## intermetallic PtCu₂Al [I4̄m2]
LDA results
near-Fermi-level density of states (DOS, window half-width ≈ 0.2 eV): 0.334 states/eV per atom
mean magnitude of the group velocity on the Fermi surface: 7.890 10⁵ m/s

## half-Heusler TaRuSb
PBEsol on HSE06 bands + spin-orbit coupling results
300 K electron mobility averaged over x, y and z: 372.5 cm² V⁻¹ s⁻¹
μp at 300 K (isotropic average): 117.1 cm² V⁻¹ s⁻¹

## reidite (zirconium orthosilicate) [I4₁/a]
SCAN+rVV10 results
volume per atom: 9.8 A^3/atom
lab value: volume = 10.09 Å³/atom (diffraction)

## InScCu₂O₂Te₂ [P4mm]
PBEsol results
elastic stiffness constant C33: 83.58 GPa
elastic stiffness constant C44: 6.84 GPa
polycrystalline Poisson's ratio ν (Hill average): 0.364